Compound  Space group  Case  Theory  Computed Eg [eV]  lab value
Be3HgS2Se2  Fmm2  -  optPBE-vdW  1.75  -
orthorhombic In2Al2N3As  Pmm2  same cell size and shape as Ga2Al2N3As  hybrid DFT (HSE06)  0.00  -
KRb3Cl4F4  Amm2  +1.8% shear strain between [001] and [100]  M08-HX  7.77  -
tetragonal TaRhNiCu  I-4m2  -  hybrid DFT (HSE06)  0.00  -
tetragonal KBaSrLa3Ca6  I4mm  -  HISS  0.00  -
Sb2SSeTe  P21/m  +1% biaxial strain in the (010) plane  evGW@r2SCAN  0.48  -
tetragonal Fr2AsIBr4  I4mm  -  DFT (r2SCAN)  2.72  -
AlB4N5  R3m  -1% biaxial strain in the (0001) plane  r2SCAN+rVV10  3.23  -
YTiHfIr2  I-4m2  -  DFT (PBEsol)  0.00  -
cubic LiCuSe  F-43m  same cell size and shape as LiCuS  DFT (PBEsol)  0.98  -
orthorhombic ZrCl3Br  Pmn21  same cell size and shape as SnCl3Br  HSE06+D3(BJ)  5.13  -
monoclinic K2Na2ZrS3Se  Cm  -  DFT (LDA)  2.71  -
rhombohedral NaIO3  R3m  -  evGW0@r2SCAN  4.57  -
rhombohedral SiZrCN  R3m  same cell size and shape as AlZrCN  hybrid DFT (HSE06)  0.00  -
Nowotny–Juza LiZnAs  -  uniaxial [110] strain of +1%  DFT (PBEsol)  0.63  unstrained LiZnAs (F-43m): band gap = 1.51 eV (300 K, optical absorption edge)
orthorhombic BaSnF6  Cmme  -  N12-SX  6.96  -
rhombohedral KYS2  R-3m  +1% biaxial strain parallel to (11-20)  hybrid DFT (HSE06)  3.31  KYS2 (R-3m): band gap = 4.01 eV (doped, band edge in photoluminescence excitation)
tetragonal RbKH2Cl4  I422  -  hybrid DFT (HSE06)  6.77  -
monoclinic Cu4Ag  C2/m  -  hybrid DFT (HSE06)  0.00  -
LaBi2O4Br  P4/mmm  +1.6% uniaxial strain along [100]  DD-r2SCANH  2.50  -
hexagonal Hf4ZnGeC2  P-6m2  -  DFT (LDA)  0.00  -
cubic Cs2CdGeCl6  Fm-3m  -  hybrid DFT (HSE06)  2.74  -
cubic Ag3Ge  Pm-3m  -  HSE12s  0.00  -
HfNb2Mo  P4/mmm  +3% shear strain between [001] and [100]  optB88-vdW  0.00  -